{"formula": "orthorhombic Cu₃S₂Se₂Ta", "sg": "Cmm2, #35", "xc": "HSEsol", "magnetic moment [μB per atom]": 0.00}
{"formula": "tetragonal ordered Hf₀.₇₅Zr₀.₂₅O₂", "sg": "P4̄m2, #115", "xc": "DFT (r2SCAN)", "formation energy [eV per atom]": -3.75}
{"formula": "TaGa", "sg": "P4/mmm", "xc": "DFT (r2SCAN)", "formation energy [eV per atom]": -0.15}
{"formula": "Rb2AgNbS4", "sg": "Fddd", "case": "(001) surface", "xc": "r²SCAN+rVV10", "surface energy [J/m²]": 0.20}
{"formula": "trigonal Cd₂P₂Sr", "sg": "P3̄m1, #164", "xc": "a search for surface states (r²SCAN)", "remark": "may differ on a face or cut of like energy", "theoretical reach of empty surface states into the gap [eV]": 0.00, "theoretical reach of filled surface states into the gap [eV]": 0.00, "theoretical part of the gap that surface states fill [eV]": 0.00}
{"formula": "PaFeAl", "sg": "P-62m", "xc": "DFT (r2SCAN)", "bulk modulus [GPa]": 111}
{"formula": "Zr13Zn2", "sg": "P-1", "case": "(100) surface", "xc": "DFT (r2SCAN)", "surface energy [J/m²]": 1.79}
{"formula": "tetragonal Bi₂FInO₄", "sg": "P4/mmm, #123", "xc": "DFT (r2SCAN)", "formation energy [eV per atom]": -1.65}
{"formula": "tetragonal ordered Mg₀.₂₅Cd₀.₂₅Zn₀.₅Te", "sg": "I4̄, #82", "xc": "DFT (r2SCAN)", "volume [Å³ per atom]": 31.4}
{"formula": "rhombohedral Ag₆Pd", "sg": "R3̄m, #166", "xc": "DFT (r2SCAN)", "density [g/cm³]": 10.50, "energy above competing phases [meV/atom]": 35, "cohesive energy [eV/atom]": 3.05, "states at Fermi level [per eV per atom]": 0.24}
{"formula": "cubic Fe₂GaTi", "sg": "Fm3̄m, #225", "xc": "DFT (r2SCAN)", "volume [Å³ per atom]": 13.2, "observed": "volume 12.54 Å³/atom (diffraction)"}
{"formula": "tetragonal ordered Cd₀.₅Zn₀.₅SnAs₂", "sg": "I4̄, #82", "xc": "DFT (r2SCAN)", "density [g/cm³]": 5.54, "energy above competing phases [meV/atom]": 7, "cohesive energy [eV/atom]": 2.79}
{"formula": "Sc4Al2O9", "sg": "P21/c", "xc": "DFT (r2SCAN)", "density [g/cm³]": 3.63, "energy above competing phases [meV/atom]": 86, "cohesive energy [eV/atom]": 6.85}
{"formula": "BaMgP2O7", "sg": "P21/c", "xc": "DFT (r2SCAN)", "bulk modulus [GPa]": 64}
{"formula": "Dy5Zn3", "sg": "P4/mmm", "case": "(110) surface", "xc": "DFT (r2SCAN)", "work function [eV]": 3.25}
{"formula": "orthorhombic MgMo₂O₄", "sg": "Pnma, #62", "xc": "r²SCAN+U", "formation energy [eV per atom]": -2.15}